According to PET-OMat-S (machine-learned potential), CHf4N3 in R-3m, no. 166 has a volume of 11.9 Å³ per atom.

At the PBEsol level, Fe in Fm-3m, no. 225 (remark: doubtful) shows a lattice constant a of 3.403 Å, a density of 9.415 g/cm³ and a mean distance to the nearest neighbour of 2.406 Å. Experiment gives Fe (Fm-3m) a = 3.577 Å (nanostructure). Experiment gives Fe (bc cubic, Im-3m) a density of 7.86 g/cm³ (293 K).

At the r2SCAN level, KNaSe6Ta2 in P4/mmm, no. 123 shows a volume of 26.1 Å³ per atom.

At the PET-MAD-S 1.6 (machine-learned potential) level, In2AlSbAs2 in Imm2 shows a formation energy of -0.35 eV per atom.

At the PBE level, C5Si2TiV2 in R3m, no. 160 (in the TiMo2Si2C5 lattice) shows a net magnetic moment of 0.05 μB per atom.

According to PBEsol, In2AsN in P-4m2 (-3% biaxial strain in the (001) plane) has a density of states within about 0.2 eV of the Fermi level of 0.236 states/eV per atom, a mean Fermi velocity of 3.320 10⁵ m/s, an energy relative to the unstrained cell of 11.65 meV/atom and a mean in-plane stress, positive in tension of -2.886 GPa.

At the PBE level, a two-dimensional crystal of AsPSe2Te (uniaxial strain of +1.5% in the sheet plane, transverse to the shortest primitive vector) (remark: doubtful: the k-points may have missed a band edge, or a crossing of bands) shows an ionization potential of 4.66 eV.

According to PET-MAD-S 1.6 (machine-learned potential), AsGa4Sb3 in P3m1, no. 156 has a volume of 27.4 Å³ per atom.

At the LDA level, β-quartz O2Si (ε_[1-100] = +4.5%, uniaxial) shows a mean electron effective mass of 0.53 electron masses. When O2Si (amorphous) is measured, the electron mass is 0.5 m_e (film, tunnelling effective mass, thermally grown thin oxide, Fowler-Nordheim tunnelling).

At the rev-vdW-DF2 level, Cu3Ge3O8Zn2 in P4mm, no. 99 (remark: doubtful) shows a density of states within about 0.4 eV of the Fermi level of 0.280 states/eV per atom and a spin polarisation near the Fermi level of -2.73 %.

At the PBE level, GeO8Ti3 in P-4m2, no. 115 (remark: without LO-TO splitting) shows a highest zone-center phonon frequency of 695 cm⁻¹.

According to HSE06@PBE, Ga5InN6 in P31m, no. 157 (+2% (10-10) biaxial strain, out-of-plane dimension fixed) has a calculated band gap of 2.23 eV.